| compound | symmetry | case | method | remark | result | measured |
|---|---|---|---|---|---|---|
| B3 aluminium arsenide | - | - | PET-OMAD-S (machine-learned potential) | without LO-TO splitting | highest-frequency Γ mode without LO–TO splitting 350 cm⁻¹ | highest zone-centre phonon = 363 cm⁻¹ (zinc blende, Raman) |
| intermetallic WNi$_{2}$ | Immm | - | PET-OMat-S (machine-learned potential) | - | bulk modulus B 242 GPa | - |
| intermetallic Ta$_{3}$Pd$_{2}$ | I4/mmm | (001) in-plane biaxial strain of -2% | r2SCAN+SOC | - | density of states within about 0.2 eV of the Fermi energy 0.634 states/eV per atom; mean in-plane normal stress in the tension-positive convention -4.964 GPa | - |
| Rb$_{4}$AuCl$_{3}$ (rubidium gold chloride) | Pm$\bar{3}$m | - | PET-MAD-S 1.6 (machine-learned potential) | - | mean atomic volume 37.5 Å³ per atom | - |
| intermetallic WFe$_{4}$ | I4/mmm | - | DFT-PBEsol | - | magnetic moment per atom 1.67 μB per atom | - |
| LaPtSi (lanthanum platinum silicide) | I4$_{1}$md | (001)-plane biaxial strain: -1.5%, cell clamped out of plane | PET-OMat-S (machine-learned potential) | - | min. optical phonon freq. at Γ (imag. as negative) 67.70 cm⁻¹ | - |
| LaAg3Si | I4mm | - | DFT (LDA) | doubtful: it includes the strain energy of another functional's geometry | E$_{f}$ -0.30 eV per atom | - |
| InGa$_{3}$NSb$_{3}$ | Cm | - | DFT-HSE06 | - | mean atomic volume 23.0 Å³ per atom | - |